Computed values

## ZrS2 (zirconium disulfide), freestanding sheet, -1.5% uniaxial strain along a shortest lattice vector
LDA results
total energy per atom referenced to zero strain: 2.210 meV per atom
uniaxial membrane stress (negative in compression): -1.288 N/m

## Sn3N4 (tin nitride) (space group I-43d, cubic)
PBE results
E_form: 0.35 eV per atom

## Co2Mo (space group P6_3/mmc, hexagonal)
EAM (force field) results
remark: without LO-TO splitting
ω_max(Γ): 403 1/cm

## SSc2SeTe, freestanding sheet
PBE+SOC results
remark: doubtful
E_vac − E_VBM: 5.29 eV

## VSeTe (space group P-3m1)
LDA results
remark: doubtful: it includes the strain energy of another functional's geometry
E_form: -0.51 eV per atom

## AlCo2Ga (space group P4/mmm, tetragonal), +3% uniaxial strain along [110]
PBEsol results
V/N: 11.5 Å³/atom

## SrTiO3 (strontium titanate) (space group Amm2, orthorhombic)
rigid-ion Morse (force field) results
remark: doubtful
V/N: 12.1 Å³/atom
measured: SrTiO3 (Pm-3m): volume 11.91 Å³/atom (diffraction)

## wurtzite aluminum nitride (space group P6_3mc, hexagonal)
r²SCAN results
remark: without LO-TO splitting
ω_max(Γ): 740 1/cm
measured: AlN (F-43m): highest zone-centre phonon 646 cm⁻¹ (film, infrared spectroscopic ellipsometry)

## Zr3CN2 (space group C2/m)
r²SCAN+D3(BJ) results
density of states N(E) averaged over approximately EF ± 0.4 eV: 0.263 states/eV per atom

## Zn7S2Se5 (space group R3m)
Stillinger-Weber (force field) results
remark: without LO-TO splitting
ω_max(Γ): 455 1/cm

## LaGaO3 (lanthanum gallate) (space group Pm-3m, cubic)
PBE results
calculated E_gap: 3.36 eV
measured: LaGaO3 (orthorhombic perovskite, Pnma): band gap 4.4 eV

## MoN2W (space group P3m1, trigonal), +1.2% uniaxial strain along [11-20]
PBE results
calculated E_gap: 0.00 eV

## cubic antiperovskite AsBa3N, +1% uniaxial strain along [111], other dimensions held
r²SCAN results
remark: doubtful: two programs disagree under PBEsol
lowest optical-branch frequency at the BZ center (negative for an imaginary mode): -188.1 1/cm

## As2MgO6 (space group P4_2/mnm, tetragonal)
MACE-MPA-0 (machine-learned potential) results
V/N: 9.9 Å³/atom

## GeWO5 (space group I4mm)
HSE06@PBE results
calculated E_gap: 3.71 eV

## VS2 (vanadium disulfide), freestanding sheet, +3% uniaxial strain in its plane, at right angles to a shortest lattice vector
PBEsol results
density of states N(E) averaged over approximately EF ± 0.2 eV: 0.780 states/eV per atom
uniaxial membrane stress (negative in compression): 2.751 N/m

## InSc2AlN4 (space group I-4m2)
r²SCAN results
calculated E_gap: 1.84 eV

## MoS2Se2W (space group Cm, monoclinic), +1.2% uniaxial strain along [001]
PBE results
remark: doubtful
me*: 0.60 m0

## β-tridymite silica (space group P6_3/mmc, hexagonal), at 4 GPa
r²SCAN results
V/N: 16.5 Å³/atom
measured: SiO2 (P63/mmc) at ambient pressure: volume 15.23 Å³/atom (diffraction)

## CdHgTe4Zn2 (space group P-42m, tetragonal)
Stillinger-Weber (force field) results
bulk modulus B: 47 GPa

## As2PbSn (space group R3m, rhombohedral)
r²SCAN+rVV10 results
hole effective mass (harmonic mean over directions): 0.391 m0

## Mg3Cu5 (space group C222), +2% uniaxial strain along [001]
EAM (force field) results
remark: doubtful: it relaxed to a cell whose proportions differ from the given one's by over 8%
V/N: 16.1 Å³/atom

## NbO10PTa2 (space group Pm, monoclinic)
PBE results
E_form: -2.44 eV per atom

## MgO2Zn (space group P3m1, trigonal), -1.5% biaxial strain in the (0001) plane
PBE results
total energy per atom referenced to zero strain: 3.487 meV per atom
⟨σ∥⟩ (tension positive): -2.907 GPa

## Co3Ir2Si10 (space group C2/m, monoclinic)
PBEsol results
E_form: -0.55 eV per atom

## Sr2ZrHfO6 (space group I4/m)
PBE results
V/N: 14.1 Å³/atom

## BiCuOSe (space group P4/nmm, tetragonal)
LDA results
remark: doubtful: the gap is so narrow that the bands may be inverted
hole effective mass (harmonic mean over directions): 0.438 m0
measured: hole mass 0.6 m_e (powder)

## AsBrHg2 (space group P3m1, trigonal)
PBEsol results
E_form: -0.15 eV per atom

## P2O3 (phosphorus trioxide) (space group P4_2/mcm, tetragonal)
r²SCAN results
calculated density: 3.367 g/cm³
mean nearest-neighbour distance: 2.032 Å
cell parameter a: 4.712 Å
c-axis lattice parameter: 4.883 Å
mean bond length between the P site and its 6 nearest neighbours: 2.047 Å
measured: P2O3 (monoclinic, P21/m): density 2.135 g/cm³

## Cl6GeK2Sn (space group Pm, monoclinic)
r²SCAN results
calculated lowest direct bandgap: 3.501 eV

## LiNbO3 (lithium niobate) (space group C2/m, monoclinic), -0.8% uniaxial strain along [010]
LDA results
calculated lowest direct bandgap: 3.382 eV
measured: unstrained LiNbO3 (R3c): smallest direct gap 4.0 eV (single crystal, 298 K, direct transition)

## HfZr2TiO8 (space group P2)
PBEsol+U results
me*: 0.80 m0